First-principles data

formula & symmetry & case & functional & remark & calculated band gap E$_{g}$ [eV] & measured \\
\hline
C2H6Br5SeTa & Cmc21 & at 4 GPa & r2SCAN+rVV10+SOC & - & 1.90 & - \\
MoB & I41/amd & +3% uniaxial strain along [001] & HSEsol & - & 0.00 & unstrained MoB (α, I41/amd): band gap 0 eV (metallic, no gap) \\
Ni$_{6}$N & #162 & - & PBEsol+DMFT & - & 0.00 & - \\
neptunium tribromide & #176 & +0.8% biaxial strain in the (0001) plane & DFT-HSE06 & - & 3.31 & - \\
WZr$_{3}$ & #71 & - & r2SCAN-L & - & 0.00 & - \\
SnLa$_{3}$Mg$_{2}$ & #65 & +2.4% uniaxial strain along [010], other dimensions held & DFT-r2SCAN & - & 0.00 & - \\
ordered GaTe$_{0.5}$Se$_{0.5}$ & #186 & - & GW (G₀W₀@r2SCAN) & - & 1.54 & GaTe0.5Se0.5 (alloy, monoclinic, C2/m): band gap 1.8 eV (nanostructure, photoluminescence) \\
Cu$_{2}$PdSi & #123 & - & DFT-r2SCAN & - & 0.00 & - \\
CdNa$_{2}$GeS$_{4}$ & #121 & - & B1WC & - & 2.66 & - \\
C$_{8}$H$_{8}$OSe$_{2}$ & #2 & - & HSE06+D3 & - & 2.59 & - \\
HfCo2Sn & Fm-3m & on the lattice of TiCo2Sn & DFT (LDA) & - & 0.00 & - \\
ordered Ti$_{0.75}$Hf$_{0.25}$C & #65 & -2% biaxial strain in the (001) plane & DFT-PBEsol & - & 0.00 & - \\
KTP-type TiRbPO$_{5}$ & - & at 2.5 GPa & TASK & - & 4.10 & TiRbPO5 (Pna21) at ambient pressure: optical gap 3.44 eV (along a, polarized transmission) \\
Al$_{2}$GeSe & #122 & at 4 GPa & GW (G₀W₀@HSE06) & - & 1.92 & - \\
HfTaS2Se2 & C2/m & biaxial ε_∥ = -1.5%, (100) plane & rev-vdW-DF2 & - & 0.00 & - \\
Ba2CdWO6 & Fm-3m & on the lattice of Ba2ZnWO6 & RS-DDH & - & 4.72 & - \\
IrMo$_{2}$ & #63 & on the lattice of Fe2Ir & DFT-PBEsol & - & 0.00 & - \\
InBiPb$_{2}$S$_{5}$ & #36 & - & DFT-PBEsol & - & 1.15 & - \\
MgGa2O4 & Pnma & +3.38% shear strain between [100] and [010] & DFT-HSE06 & - & 4.82 & - \\
CuPt$_{4}$NiCo$_{4}$ & #8 & at 1.5 GPa & DFT-HSE06 & - & 0.00 & - \\
C$_{4}$Cl$_{6}$Ge$_{2}$O$_{4}$Ru & #14 & - & DFT (LDA) & - & 3.11 & - \\
Ru$_{2}$Te$_{3}$ & #148 & - & DFT-HSE06 & - & 0.00 & - \\
CrRbI$_{3}$ & #12 & - & MS-B86bl & - & 0.49 & - \\
Sc4CoRu3C8 & I-42m & at 3 GPa & DFT-HSE06 & - & 0.00 & - \\
ScB$_{3}$N$_{4}$ & #8 & - & DFT-HSE06 & - & 1.37 & - \\
Pt$_{3}$V & #221 & at 6 GPa & v2-sregTM & - & 0.00 & - \\
ZnPbMg$_{2}$Te$_{4}$ & #6 & - & DFT-PBEsol & - & 0.68 & - \\
CuLaBaS$_{2}$Se & #63 & -1.5% biaxial strain in the (100) plane & DFT-HSE06 & - & 2.26 & - \\
SnThS$_{3}$ & #11 & - & DFT-HSE06 & - & 1.62 & - \\
Cd2HgS2Te & Cm & - & DFT (LDA) & doubtful: the gap is so narrow that the bands may be crossed or inverted & 0.12 & - \\
Co$_{6}$NiTi & #123 & P4/mmm order with 67% unlike pairs & WC & - & 0.00 & - \\
thiourea (CH$_{4}$N$_{2}$S) phase VI & - & at 3 GPa & TASK & - & 3.98 & - \\